Simulation summary

Calculations on the (11-20) surface of Ag1 O1 Se1 Y1 (space group R-3m) (9.9 Å thin film) with DFT-HSE06 yield a CBM depth below vacuum of 3.7 eV.
With DFT-r2SCAN, we obtain for the (010) surface of potassium sodium carbide KNaC2 (space group Pnma) (5.4 Å thin film) a CBM depth below vacuum of 0.6 eV.
With SCAN+rVV10, we obtain for an isolated sheet of Pt1 S4 Se2 Sn2 (remark: doubtful) a CBM depth below vacuum of 4.8 eV.
With DFT-r2SCAN, we obtain for the (001) surface of cadmium(II) telluride (space group Pnma) (15.3 Å thin film) a CBM depth below vacuum of 4.1 eV. Experimentally, CdTe (F-43m) has an electron affinity of 4.28 eV.
With PBEsol+D3(BJ), we obtain for an isolated sheet of Ga2 In6 Se7 Te1 (space group Cm) (2 monolayers) (remark: doubtful) a CBM depth below vacuum of 4.2 eV.
With DFT-r2SCAN, we obtain for the (11-20) surface of niobium tungsten aluminum nitride NbW2AlN4 (space group P3m1) (6.0 Å thin film) a CBM depth below vacuum of 3.5 eV.
With HSE03, we obtain for an isolated sheet of hafnium tin selenide Hf2Sn3Se10 (space group C2/m) (number of layers: 1) (remark: doubtful) a CBM depth below vacuum of 6.0 eV.
With DFT-r2SCAN, we obtain for the (001) surface of scandium sesquiselenide (space group Fddd) (5.7 Å thin film) a CBM depth below vacuum of 3.9 eV.